C38-type MnAlGe: theory against experiment

### Band gap
| source | value | notes |
|---|---|---|
| DFT (LDA) | 0.00 eV | calculated |
| rSCAN | 0.00 eV | calculated |
| DFT-r2SCAN | 0.00 eV | calculated |
| PBEsol+DMFT | 0.00 eV | calculated |
| PW91 | 0.00 eV | calculated |
| optPBE-vdW | 0.00 eV | calculated |
| BLYP | 0.00 eV | calculated |
| DFT-HSE06 | 0.00 eV | calculated |
| r²SCAN+rVV10 | 0.00 eV | calculated |
| rev-vdW-DF2 | 0.00 eV | calculated |
| optB86b-vdW | 0.00 eV | calculated |
| rVV10 | 0.00 eV | calculated |
| DFT-PBEsol | 0.00 eV | calculated |
| DFT-PBE | 0.00 eV | calculated |
| expt. | 0 eV | metallic, no gap |

### Resistivity at 300 K
| source | value | notes |
|---|---|---|
| DFT-PBEsol | 43 μΩ cm | calculated |
| phonons alone in PBEsol, with the spins held in order, at 300 K | 42.97 μΩ cm | calculated |
| expt. | 148 μΩ cm | in the basal plane, 300 K, four-probe |

### Lattice constant a
| source | value | notes |
|---|---|---|
| DFT-r2SCAN | 3.859 Å | calculated |
| DFT-PBE | 3.892 Å | calculated |
| DFT-PBEsol | 3.849 Å | calculated |
| expt. | 3.914 Å | - |

### Density
| source | value | notes |
|---|---|---|
| revTPSS | 5.93 g/cm³ | calculated |
| DFT-PBE | 5.724 g/cm³ | calculated |
| DFT (LDA) | 6.12 g/cm³ | calculated |
| r²SCAN+rVV10 | 5.81 g/cm³ | calculated |
| DFT-r2SCAN | 5.76 g/cm³ | calculated |
| DFT-PBEsol | 5.948 g/cm³ | calculated |
| expt. | 5.65 g/cm³ | tetragonal |